DFT results

According to r²SCAN+D3(BJ), AlAsSi (space group #8) has a calculated VBM–CBM gap of 1.31 eV.
According to GGA-PBEsol, Li2O6TeTi (space group #225) has a calculated VBM–CBM gap of 1.90 eV. Experiment gives Li2O6TeTi (Pnn2) a band gap of 3.67 eV.
According to RS-DDH+SOC, AgAs4Ba3Li3Sr (space group #8) has a calculated VBM–CBM gap of 1.23 eV.
According to evGW0@r²SCAN, Al2AsGa3Sb4 (space group #44) (uniaxial strain ∥ [010]: -0.75%) has a calculated VBM–CBM gap of 1.17 eV.
According to HSE, ClCuF5LiSr (space group #1) has a calculated VBM–CBM gap of 2.59 eV.
According to r²SCANh, CdCs2I6Sn (space group #225) has a calculated VBM–CBM gap of 1.30 eV.
At the PBEsol+DMFT level, L12 Au3Ni shows a calculated VBM–CBM gap of 0.00 eV.
At the r²SCAN level, GdNSn (space group #129) (external pressure of 1 GPa) shows a calculated VBM–CBM gap of 0.00 eV.